Calculated properties

We ran PET-OMat-S (machine-learned potential) on CoNi3Si8 (No. 47) (-1.5% biaxial strain in the (001) plane) and found that its mean atomic volume is 13 Å^3/atom.
When unstrained BaTiO3 (R3m) is measured, the volume is 12.85 Å³/atom (diffraction). When rhombohedral BaTiO3 (R3m) (-1.5% biaxial strain in the (0001) plane) is calculated with WC, the mean atomic volume is 13 Å^3/atom.
When CoFeNiPt (No. 47) is calculated with PET-OMat-S (machine-learned potential), the mean atomic volume is 12 Å^3/atom.
We ran DFT-PBEsol on Ge2S3Sn (No. 164) and found that its mean atomic volume is 21 Å^3/atom.
In the lab, unstrained LiNbO2 (P63/mmc) shows a volume of 9.66 Å³/atom (diffraction). When layered LiNbO2 (-2.4% uniaxial strain along [0001]) is calculated with DFT-PBEsol, the mean atomic volume is 9 Å^3/atom.
In experiments on Ir2Zr (Fd-3m), the volume is 16.61 Å³/atom (diffraction). We ran MACE-MPA-0 (machine-learned potential) on cubic Laves phase Ir2Zr and found that its mean atomic volume is 17 Å^3/atom.
We ran r2SCAN+D3(BJ) on C15 Bi2Rb and found that its mean atomic volume is 37 Å^3/atom.
When SnSbCl (P3m1) (at 4 GPa) is calculated with DFT (LDA), the mean atomic volume is 26 Å^3/atom.
We ran DFT-PBEsol on ordered Zr0.5Ti0.5O2 (No. 65) (+2.25% uniaxial strain along [010]) and found that its mean atomic volume is 12 Å^3/atom.
We ran DFT-PBEsol on ordered Cs0.5K1.5Se3 (No. 8) and found that its mean atomic volume is 31 Å^3/atom.
We ran DFT-PBEsol on WCoAl2 (P4/mmm) and found that its mean atomic volume is 13 Å^3/atom.
We ran DFT-r2SCAN on ordered Mg0.5Zn0.5SiO3 (No. 146) and found that its mean atomic volume is 9 Å^3/atom.
When In2GaN2Sb (P3m1) is calculated with DFT-PBEsol, the mean atomic volume is 18 Å^3/atom.
When Ag3Co2Cu (No. 10) is calculated with DFT-PBEsol, the mean atomic volume is 14 Å^3/atom.
We ran DFT-PBE on CGe5 (No. 189) (-1% biaxial strain in the (0001) plane) and found that its mean atomic volume is 19 Å^3/atom.
We ran DFT (LDA) on ordered GaSb0.5As0.5 (No. 115) (+1.5% biaxial strain in the (100) plane) and found that its mean atomic volume is 25 Å^3/atom.
We ran PET-OMat-S (machine-learned potential) on CaPbSn2O6 (P4/mmm) (at 10 GPa) and found that its mean atomic volume is 13 Å^3/atom.
When ordered LiTa0.5Nb0.5O3 (No. 148) (+4.5% uniaxial strain along [0001]) is calculated with MACE-MPA-0+D3(BJ) (machine-learned potential), the mean atomic volume is 11 Å^3/atom.
We ran PET-OMAD-S (machine-learned potential) on ordered Hg0.8Zn0.2Te (No. 119) (+1.5% biaxial strain in the (110) plane) and found that its mean atomic volume is 33 Å^3/atom.
When MoSSe (P-6m2) (+2% biaxial strain in the (0001) plane) is calculated with DFT (LDA), the mean atomic volume is 19 Å^3/atom.
We ran PBE+D3(BJ) on CdTe5 (Pmna) (-0.5% uniaxial strain along [010]) and found that its mean atomic volume is 31 Å^3/atom.
We ran DFT-PBEsol on C4Hf5N (No. 166) and found that its mean atomic volume is 12 Å^3/atom.
Measurements on LaNbO4 (C2/c) find a volume of 13.85 Å³/atom (diffraction). We ran MACE-MPA-0+D3(BJ) (machine-learned potential) on LaNbO4 (No. 115) and found that its mean atomic volume is 12 Å^3/atom.
We ran PET-OMat-S (machine-learned potential) on Cd3In3Y2 (No. 187) and found that its mean atomic volume is 28 Å^3/atom.
When unstrained AsCuPtS2 (Cmc21) is measured, the volume is 17.45 Å³/atom (diffraction). We ran PET-MAD-S 1.6 (machine-learned potential) on AsCuPtS2 (No. 36) (-1.2% uniaxial strain along [010]) and found that its mean atomic volume is 18 Å^3/atom.
When Al3As8B5 (No. 8) (-2% biaxial strain in the (010) plane) is calculated with DFT (LDA), the mean atomic volume is 17 Å^3/atom.
We ran DFT (LDA) on GeSSe (No. 24) (remark: doubtful: it relaxed to a cell whose proportions differ from the given one's by over 8%) and found that its mean atomic volume is 24 Å^3/atom.
When Ti2PtAu (P4/mmm) is calculated with RPBE, the mean atomic volume is 17 Å^3/atom.
We ran DFT-PBE on Fe2CoNiB2 (Fmm2) and found that its mean atomic volume is 9 Å^3/atom.
When O6Si2Ti (No. 21) is calculated with DFT-PBEsol, the mean atomic volume is 16 Å^3/atom.
We ran PBE+U on CoF6LiPb (No. 150) and found that its mean atomic volume is 14 Å^3/atom.
When CsCl-type AlCo (at 10 GPa) is calculated with PET-MAD-S 1.6 (machine-learned potential), the mean atomic volume is 11 Å^3/atom.